Simulation summary

D022 Al3Nb
functional: revTPSS
lattice parameter along the a axis: 3.829 angstrom
cell length c: 8.574 angstrom
measured: a = 3.848, c = 8.615 Å (tetragonal)

Na2SO3 in P-3, #147
functional: revPBE+D3
lattice parameter along the a axis: 5.489 angstrom
cell length c: 6.029 angstrom
measured: a = 5.44, c = 6.13 Å (G3_2)

cubic SrF2 in Fm-3m
functional: revPBE
lattice parameter along the a axis: 5.938 angstrom
measured: a = 5.8 Å (300 K)

Rb2CO3 in P21/c
functional: BLYP
remark: it relaxed far from the starting structure
lattice parameter along the a axis: 6.055 angstrom
unit-cell parameter b: 10.269 angstrom
cell length c: 7.829 angstrom
beta: 92.87 deg

B2 GaRh in Pm-3m, #221
functional: revTPSS
lattice parameter along the a axis: 2.994 angstrom
measured: a = 3.01 Å (CsCl type)

BiMnO3 in C2/c
functional: HSE06+D3
lattice parameter along the a axis: 9.476 angstrom
unit-cell parameter b: 5.565 angstrom
cell length c: 9.800 angstrom
beta: 110.99 deg
measured: a = 9.569, b = 5.602, c = 9.879 Å (single crystal, 4.8 K, single-crystal X-ray diffraction, on the paper's own axes)

ZrLi2F6 in P-31m, #162
functional: B3LYP
lattice parameter along the a axis: 5.011 angstrom
cell length c: 4.683 angstrom
measured: a = 4.98, c = 4.66 Å

HgF2 in Fm-3m
functional: optB86b-vdW
lattice parameter along the a axis: 5.582 angstrom
measured: a = 5.54 Å (fluorite type)

braunite (Mn7SiO12)
functional: B3LYP
lattice parameter along the a axis: 9.519 angstrom
cell length c: 18.797 angstrom
measured: a = 9.432, c = 18.703 Å (cell quoted from de Villiers)

Heusler SnCuRh2 in Fm-3m, #225
functional: OFR2
lattice parameter along the a axis: 6.131 angstrom
measured: a = 6.146 Å (L21 Heusler, powder, 298 K)

CdSb-type ZnAs
functional: r²SCAN
lattice parameter along the a axis: 5.679 angstrom
unit-cell parameter b: 7.238 angstrom
cell length c: 7.564 angstrom
measured: a = 5.661, b = 7.277, c = 7.56 Å (100 K, diffraction, on the paper's own axes)

tetragonal Pt2Si
functional: vdW-DF3-opt2
lattice parameter along the a axis: 3.952 angstrom
cell length c: 5.986 angstrom
measured: a = 3.933, c = 5.91 Å

pyrite-type OsTe2
functional: HSE
lattice parameter along the a axis: 6.389 angstrom
measured: a = 6.38 Å (C2 (pyrite type), diffraction)

L12 LaPd3 in Pm-3m
functional: GGA-PBEsol
lattice parameter along the a axis: 4.151 angstrom
measured: a = 4.234 Å (diffraction)

Th3N4 in R-3m, #166
functional: vdW-DF3-opt2
lattice parameter along the a axis: 3.872 angstrom
cell length c: 27.136 angstrom
measured: a = 3.875, c = 27.39 Å (diffraction)

Pt3Li2B in P4_332, #212
functional: HSE
lattice parameter along the a axis: 6.776 angstrom
measured: a = 6.755 Å (diffraction)

δ′-LiAl3 in Pm-3m
functional: B3LYP
lattice parameter along the a axis: 4.053 angstrom
measured: a = 4.01 Å (δ' (L1_2), precipitate in Al-Li alloys)

FeBr2 in P-3m1, #164
functional: GGA-PBE
lattice parameter along the a axis: 3.731 angstrom
cell length c: 7.192 angstrom
measured: a = 3.74, c = 6.17 Å (CdI2 type)

TaTl3S4 in I-43m, #217
functional: r²SCAN
lattice parameter along the a axis: 7.746 angstrom
measured: a = 7.67 Å (diffraction)

InNaTe2 in I4/mcm, #140
functional: GGA-PBE
lattice parameter along the a axis: 8.419 angstrom
cell length c: 7.274 angstrom
measured: a = 8.33, c = 7.27 Å

TmNi2B2C in I4/mmm
functional: vdW-DF-cx
lattice parameter along the a axis: 3.465 angstrom
cell length c: 10.462 angstrom
measured: a = 3.49, c = 10.628 Å (5 K, 11B-enriched, neutron powder diffraction)

CdCl2-type FeCl2
functional: HSEsol
lattice parameter along the a axis: 3.556 angstrom
cell length c: 18.757 angstrom
measured: a = 3.58, c = 17.55 Å (CdCl2 type, X-ray powder diffraction)

Cs2Cd3Te4 in Ibam
functional: r2SCANh
lattice parameter along the a axis: 6.813 angstrom
unit-cell parameter b: 13.266 angstrom
cell length c: 15.678 angstrom
measured: a = 6.667, b = 13.01, c = 15.39 Å (diffraction, on the paper's own axes)

ZnAs2 in P21/c
functional: vdW-DF2
lattice parameter along the a axis: 9.714 angstrom
unit-cell parameter b: 8.029 angstrom
cell length c: 8.409 angstrom
beta: 102.52 deg
measured: a = 9.287, b = 7.691, c = 8.01 Å (X-ray diffraction, on the paper's own axes)

Cr3C2 in Pnma
functional: optB88-vdW
lattice parameter along the a axis: 5.483 angstrom
unit-cell parameter b: 2.794 angstrom
cell length c: 11.449 angstrom
measured: a = 5.54, b = 2.833, c = 11.494 Å (diffraction, on the paper's own axes)

full-Heusler SnNbNi2
functional: PBE0
lattice parameter along the a axis: 6.131 angstrom
measured: a = 6.157 Å (experimental value quoted from Waki et al.)

alpha-MoZnO4
functional: r2SCANh
lattice parameter along the a axis: 6.942 angstrom
unit-cell parameter b: 8.330 angstrom
cell length c: 9.680 angstrom
angle between the b and c axes: 96.61 deg
beta: 107.00 deg
lattice angle γ: 101.73 deg

monoclinic Li2CO3
functional: HSE06+D3
lattice parameter along the a axis: 8.269 angstrom
unit-cell parameter b: 4.926 angstrom
cell length c: 6.056 angstrom
beta: 114.83 deg
measured: a = 8.345, b = 4.975, c = 6.16 Å (4 K, neutron powder diffraction, on the paper's own axes)

Bi2Sr2O5 in Pnma, #62
functional: r2SCAN+rVV10
lattice parameter along the a axis: 14.194 angstrom
unit-cell parameter b: 6.168 angstrom
cell length c: 7.621 angstrom
measured: a = 14.307 Å (powder XRD, on the paper's own axes)

Au3Tm in Pmmn, #59
functional: LAK
lattice parameter along the a axis: 5.051 angstrom
unit-cell parameter b: 6.353 angstrom
cell length c: 5.173 angstrom
measured: a = 5.068, b = 6.03, c = 4.93 Å (diffraction, on the paper's own axes)

NbBr5 in P-1, #2
functional: MS2
lattice parameter along the a axis: 6.835 angstrom
unit-cell parameter b: 7.409 angstrom
cell length c: 9.936 angstrom
angle between the b and c axes: 109.57 deg
beta: 90.93 deg
lattice angle γ: 116.03 deg

Heusler Pd2HfAl in Fm-3m
functional: B3LYP
lattice parameter along the a axis: 6.466 angstrom
measured: a = 6.376 Å (polycrystal, powder XRD)